First-principles data

ZrNb₂N₃ [No. 139] by r2SCAN -> enthalpy of formation -1.44 eV per atom
HfSnSe₄ [No. 74] by PBEsol -> electronic density of states near the Fermi level (within about 0.4 eV) 0.266 states/eV per atom
LaIrP [No. 109], (110) biaxial strain, ε = -2.25% by r2SCAN -> cell parameter a 4.176 angstrom, c-axis length 13.94 angstrom, mass density 9.902 g/cc, nearest-neighbor distance averaged over all atoms 2.599 angstrom, shortest Ir–X distance (X in the first shell) 2.366 angstrom, maximum distance from Ir to its first-shell neighbors 2.370 angstrom; vs experimental value: unstrained LaIrP (I41md): a = 4.149, c = 14.278 Å (X-ray diffraction)
GeSb₂Te₄, 2D slab by HSE06@PBE -> calculated band gap 0.71 eV
TaWMo₂Se₈ [No. 8], uniaxial strain ε = +1.5% along [010] by LDA -> calculated band gap 0.00 eV
Pb₂HgSn₂Te₅ [No. 99], (001) biaxial strain, ε = -1% by PET-OMAD-S (machine-learned potential) -> E_strain 1.892 meV/atom, average in-plane stress (tensile positive) -0.965 GPa
Si by GW (G₀W₀@PBE) (remark: doubtful: the step to a band edge, which was taken from another method's bands, may not hold here) -> calculated E_g^dir 3.181 eV; vs experimental value: smallest direct gap 3.4 eV (298 K, at Γ)
ZnSiO3 [Ibam] by HSE06@PBE -> calculated E_g^dir 5.453 eV
Sn₃Pb₂Si [No. 8] by LDA -> electronic density of states near the Fermi level (within about 0.2 eV) 0.163 states/eV per atom
NaMn₂InS₄ [No. 121] by r2SCAN+rVV10 -> total magnetic moment per atom 0.00 μB per atom
Al₅As₂Sb₃ [No. 119], (001) biaxial strain, ε = +1.5% by PBEsol -> E_strain 3.157 meV/atom, average in-plane stress (tensile positive) 1.267 GPa
NiAs-type CrSe by PET-OMat-S (machine-learned potential) (remark: not the ground state) -> cell volume per atom 19.6 Å^3/atom; vs experimental value: volume 17.97 Å³/atom (diffraction)
zincblende GeC by GFN1-xTB (tight binding) -> bulk modulus B_0 159 GPa
Na₂Cd₃Te₄ [No. 215] by WC -> enthalpy of formation -0.49 eV per atom
wurtzite CdSe [No. 186], initial space group Cmc21 by r2SCAN -> calculated band gap 1.09 eV; vs experimental value: band gap 1.74 eV (α, 298 K)
cubic Hf₃N₄, (111) biaxial strain, ε = -2% by PET-MAD-S 1.6 (machine-learned potential) -> cell volume per atom 10.6 Å^3/atom; vs experimental value: unstrained Hf3N4 (I-43d): volume 10.75 Å³/atom (diffraction)
VAlO₃ [No. 148], -4.5% biaxial strain parallel to (0001), zero out-of-plane strain by PBE -> electronic density of states near the Fermi level (within about 0.2 eV) 0.338 states/eV per atom, spin polarization near E_F -89.36 %, highest spin magnetic moment among all atomic sites 0.779 Bohr magnetons
W₄C₃Si₅ [No. 8] by PBE -> enthalpy of formation 0.37 eV per atom
NiCoIrAl₃ [No. 99] by PBEsol -> enthalpy of formation -0.74 eV per atom
PbSnS3 [R3m] by PBE -> cell volume per atom 28.2 Å^3/atom
YNbSe₄ [No. 187], in the unit cell of ScNbSe₄ by PBE+D3(BJ) -> nearest-neighbor distance averaged over all atoms 2.697 angstrom, average Y-site bond length (6 nearest neighbors) 2.794 angstrom
ZrCo3B2 [P6/mmm], +1% uniaxial strain along [11-20] by PBEsol -> cell volume per atom 10.1 Å^3/atom; vs experimental value: unstrained ZrCo3B2 (P6/mmm): volume 10.39 Å³/atom (diffraction)
ZrSnSe₃Te, 2D slab by PBEsol -> nearest-neighbor distance averaged over all atoms 2.691 angstrom, z_max − z_min of the atomic positions 3.474 angstrom, cell parameter a 3.737 angstrom, length of lattice vector b 6.827 angstrom, average Sn-site bond length (6 nearest neighbors) 2.784 angstrom
InNbO₄ [No. 115], at 4 GPa by LDA -> harmonic mean of the directional hole effective masses 1.513 mₑ